Calculated properties

[PET-OMAD-S (machine-learned potential)] HfZr2SiSe8 (R3m), at 4 GPa: volume = 19.7 Å³ per atom
[PBE] Mg2CdHg2Te5 (I-4m2), +1.5% biaxial strain in the (110) plane: theoretical smallest direct gap = 0.566 eV
[PBE+D3] Cd2SeTe (P3m1), ε_biax = +3% in the (0001) plane (remark: without LO-TO splitting): highest zone-center phonon = 170 cm⁻¹
[PBEsol] In3GaN4 (P-43m): volume = 14.4 Å³ per atom
[PET-OMAD-S+D3(BJ) (machine-learned potential)] MgAl2SiO6 (P-3m1), ε_biax = +3% in the (0001) plane: volume = 10.4 Å³ per atom
[PET-OMat-S (machine-learned potential)] CaTi2O4 (Cmcm), -1.6% [010] uniaxial strain: volume = 10.9 Å³ per atom; vs experiment: unstrained CaTi2O4 (Cmcm): volume = 10.87 Å³/atom (diffraction)
[PBE] Zr3TaAl2C2 (P3m1), -1.5% [0001] uniaxial strain: volume = 16.5 Å³ per atom
[PBEsol] FeCoPdNi (Pmmm), -3% strain along the [100] axis, no transverse cell relaxation: magnetic moment = 1.35 μB per atom; vs experiment: unstrained Fe0.25Co0.25Ni0.25Pd0.25 (alloy, Fm-3m): saturation moment per atom = 1.458 μB (50 K, isothermal magnetization curve)
[EAM (force field)] PdAu (R-3m), ε_biax = -1% in the (10-10) plane: volume = 15.7 Å³ per atom
[PET-OMat-S (machine-learned potential)] Ti2Ru3Al3 (P-4m2): volume = 14.7 Å³ per atom
[MACE-MPA-0 (machine-learned potential)] KScNb2O6 (Amm2): volume = 13.5 Å³ per atom
[PBE] MgZnSn2O6 (R3), ε_biax = -1.5% in the (0001) plane: electron effective mass = 0.25 electron masses